tetragonal AlInLi2S4 (I-4, No. 82) | PET-MAD-S 1.6 (machine-learned potential) (remark: without LO-TO splitting) | highest zone-center phonon: 429 cm⁻¹
rhombohedral Al2NP (R3m, No. 160), [1-100] axis strained uniaxially by -0.8% | r2SCAN+D3(BJ)-ATM (remark: without LO-TO splitting) | highest zone-center phonon: 664 cm⁻¹
tetragonal ZnMgO2 (I-42d, No. 122) | PBEsol (remark: without LO-TO splitting) | highest zone-center phonon: 546 cm⁻¹
hexagonal VIn2CS (P-6m2, No. 187) | SevenNet-0 (machine-learned potential) (remark: without LO-TO splitting) | highest zone-center phonon: 489 cm⁻¹
cubic LaAlO3 (Pm-3m) | revPBE+D3(BJ) (remark: without LO-TO splitting) | highest zone-center phonon: 684 cm⁻¹
Lu4PN3 (Pm-3m) | PET-MAD-S 1.6 (machine-learned potential) (remark: without LO-TO splitting) | highest zone-center phonon: 458 cm⁻¹
hexagonal V2SiN2S2 (P-6m2, No. 187) | PBEsol (remark: without LO-TO splitting) | highest zone-center phonon: 932 cm⁻¹
trigonal HgZnS2 (P3m1, No. 156) | Stillinger-Weber (force field) (remark: without LO-TO splitting) | highest zone-center phonon: 449 cm⁻¹
w-BN (P63mc), +1.6% biaxial strain in the (10-10) plane, other dimensions held | r2SCAN+D3(BJ)-ATM (remark: without LO-TO splitting) | highest zone-center phonon: 1126 cm⁻¹; vs expt.: unstrained BN (hexagonal, P63/mmc): highest zone-centre phonon 1370 cm⁻¹ (Lorentz oscillator parameters from literature infrared data)
tetragonal TiO2 (P42/nmc, No. 137) | PET-MAD-S 1.6+D3(BJ) (machine-learned potential) (remark: without LO-TO splitting) | highest zone-center phonon: 673 cm⁻¹; vs expt.: TiO2 (rutile, P42/mnm): highest zone-centre phonon 24.78 THz (B2g mode, Raman scattering)
hexagonal-diamond Ge (P63/mmc), +2.4% shear strain between [11-20] and [0001] | PBE (remark: without LO-TO splitting) | highest zone-center phonon: 283 cm⁻¹; vs expt.: unstrained Ge (4-layer polytype, P63/mmc): highest zone-centre phonon 299 cm⁻¹ (powder, Raman)
tetragonal CuKH3 (I4/mcm, No. 140), [110] axis strained uniaxially by +2.4% | PBE+D3(BJ) (remark: doubtful: the cells may differ in a second way, such as a distortion that only some of them made, so their differences needn't come from the stated change; without LO-TO splitting) | highest zone-center phonon: 1575 cm⁻¹